compound & symmetry & case & functional & volume [Å³ per atom] & measured \\
\hline
orthorhombic ThOs2SiC & Cmcm & - & r²SCAN+rVV10 & 15.8 & - \\
monoclinic Mg2NbN3 & P21/c & - & DFT-r2SCAN & 10.5 & - \\
cubic CuIn5O8 & F-43m & - & r²SCAN+rVV10 & 13.2 & - \\
InGe2SbTe5 & P3m1 & - & r²SCAN+rVV10 & 29.4 & - \\
rhombohedral Ca2RhCu3 & R-3m & - & DFT-r2SCAN & 16.8 & - \\
cubic Si28C3N & I-43m & - & B3LYP & 17.7 & - \\
orthorhombic Hf2ZrGaN & Cmcm & - & r²SCAN+rVV10 & 16.4 & - \\
orthorhombic Ti5Bi & Cmmm & - & r²SCAN+rVV10 & 18.4 & - \\
DyMn6Sn6 & P6/mmm & - & DFT-r2SCAN & 19.3 & - \\
monoclinic CaLa2WO7 & P21/c & - & r²SCAN+rVV10 & 13.7 & - \\
famatinite-type Ga0.75Al0.25As & - & - & DFT-r2SCAN & 22.8 & - \\
CuGaSeS & I212121 & - & r²SCAN+rVV10 & 19.9 & - \\
tetragonal Ba3Ru2O7 & I4/mmm & - & r²SCAN+U & 14.4 & - \\
rhombohedral Ca3Co16SnO32 & R3m & - & r²SCAN+U & 11.2 & - \\
monoclinic FeO & C2/c & - & r²SCAN+U+rVV10 & 10.2 & FeO (R-3m): volume = 10.05 Å³/atom (10 K, diffraction) \\
fluorite-type CuAl2 & - & - & DFT-PBEsol & 15.7 & CuAl2 (I4/mcm): volume = 14.96 Å³/atom (diffraction) \\
monoclinic RbBaVS4 & P21/m & - & r²SCAN+rVV10 & 28.2 & - \\
hexagonal BaPd3Ag2 & P6/mmm & - & DFT-r2SCAN & 20.4 & - \\
tetragonal B2AsP & I-42d & - & DFT-HSE06 & 12.5 & - \\
KNa3Ga4Te6 & C2/m & - & r²SCAN+rVV10 & 30.6 & - \\
tetragonal PrSmSi & I4/mmm & - & r²SCAN+rVV10 & 27.5 & - \\
rhombohedral Bi3Sb & R3m & - & rev-vdW-DF2 & 34.8 & - \\
MgZn2-type KAu2 & - & - & DFT-r2SCAN & 22.8 & volume = 22.34 Å³/atom (diffraction) \\
1T-HfSe2 & P-3m1 & no spin & r²SCAN+rVV10 & 25.2 & - \\
orthorhombic Eu & Cmme & - & DFT-r2SCAN & 43.3 & Eu (Im-3m): volume = 48.86 Å³/atom (diffraction) \\
CuGa15Bi8P8 & C2 & - & r²SCAN+rVV10 & 24.8 & - \\
trigonal Ba3Bi2RuO9 & P-3c1 & - & DFT-r2SCAN & 15.7 & - \\
Ni5RhIn3Sn3 & Pmm2 & - & DFT-r2SCAN & 17.4 & - \\
tetragonal NiFe2O4 & P4122 & - & r²SCAN+rVV10 & 10.1 & - \\
hexagonal MnPd3Ge2 & P-62m & - & DFT-r2SCAN & 15.2 & - \\
Sc2ZrOs2Cd & P-3m1 & - & DFT-r2SCAN & 18.1 & - \\
monoclinic Sr4GeN4 & C2/c & - & DFT-r2SCAN & 18.2 & - \\